{"compound": "As3 Ga4 Sb1", "space_group": "Pm", "method": "DFT (PBEsol)", "energy relative to the P63mc order [meV/atom]": 4.573}
{"compound": "C1 K1 N1 S1", "space_group": "Pbcm", "experimental value": "a = 6.66, b = 6.635, c = 7.58 Å (diffraction, on the paper's own axes), density = 1.886 g/cm³ (orthorhombic)", "method": "DFT (PBEsol)", "lattice constant a [Å]": 6.661, "lattice constant b [Å]": 6.570, "lattice constant c [Å]": 7.494, "density [g/cm³]": 1.968, "mean distance to the nearest neighbour [Å]": 1.734}
{"compound": "Ag2 Cu1 Si1 Te4", "space_group": "I4̄2m", "method": "DFT (PBEsol)", "volume [Å³/atom]": 28}
{"compound": "Be1 Cu2 Pb1 Te4", "space_group": "P1", "method": "SevenNet-0 (machine-learned potential)", "formation energy [eV/atom]": -0.2}
{"compound": "Al5 Co1 Ni4", "space_group": "P3m1", "method": "DFT (PBEsol)", "density of states within about 0.2 eV of the Fermi level [states/eV per atom]": 0.694, "spin polarisation near the Fermi level [%]": -22.09, "largest spin moment on one atom [μB]": 1.072}
{"compound": "Al3 Cr4", "space_group": "I4/mmm", "system": "+0.8% biaxial strain in the (001) plane", "method": "MACE-MPA-0 (machine-learned potential)", "volume [Å³/atom]": 13}
{"compound": "Hg3 S1 Te2", "space_group": "Imm2", "method": "PET-OMat-S (machine-learned potential)", "bulk modulus [GPa]": 37}
{"compound": "Cl1 Pr1 S1", "space_group": "P4/nmm", "method": "PBEsol+SOC", "magnetic moment [μB/atom]": 0.7}
{"compound": "B1 Cu1 Hg1 Se4 Zn1", "space_group": "I4̄", "method": "HSE06 hybrid DFT", "lattice constant a [Å]": 5.654, "lattice constant c [Å]": 10.55, "density [g/cm³]": 6.458, "mean distance to the nearest neighbour [Å]": 2.243, "shortest distance from Se to its first shell of neighbours [Å]": 2.073, "longest distance from Se to its first shell of neighbours [Å]": 2.073}
{"compound": "Ga4 Se1 Te5", "space_group": "Imm2", "method": "DFT (PBEsol)", "volume [Å³/atom]": 25}
{"compound": "platinum(II) sulfide", "space_group": "P4₂/m", "experimental value": "PtS (cooperite, P42/mmc): density = 10.254 g/cm³ (X-ray)", "method": "HSE06 hybrid DFT", "lattice constant a [Å]": 6.426, "lattice constant c [Å]": 6.593, "density [g/cm³]": 11.09, "mean distance to the nearest neighbour [Å]": 2.317, "shortest distance from Pt to its first shell of neighbours [Å]": 2.306, "longest distance from Pt to its first shell of neighbours [Å]": 2.344}
{"compound": "C₁₆H₁₀HgN₄O₂", "space_group": "P1̄", "system": "at 2 GPa", "experimental value": "C16H10HgN4O2 (P-1) at ambient pressure: volume = 10.44 Å³/atom (85 K, diffraction)", "method": "r2SCAN+D3(BJ)", "volume [Å³/atom]": 9}
{"compound": "Cd2 Mg4 S3 Se3", "space_group": "P3m1", "method": "EV93", "theoretical smallest direct gap [eV]": 2.291}
{"compound": "Al2 Co1 Hf2 Ir2 Ni1", "space_group": "P4̄m2", "method": "SevenNet-l3i5 (machine-learned potential)", "remark": "doubtful: it relaxed to a cell whose proportions differ from the given one's by over 8%", "lowest optical phonon at the zone centre (negative if imaginary) [cm⁻¹]": -30.23}
{"compound": "Au6 La2 Si1", "space_group": "P3̄m1", "method": "vdW-DF3-opt2", "volume [Å³/atom]": 21}
{"compound": "Sc3FeN", "space_group": "Pm-3m", "method": "PET-OMat-S (machine-learned potential)", "remark": "without LO-TO splitting", "highest zone-center phonon [cm-1]": 458}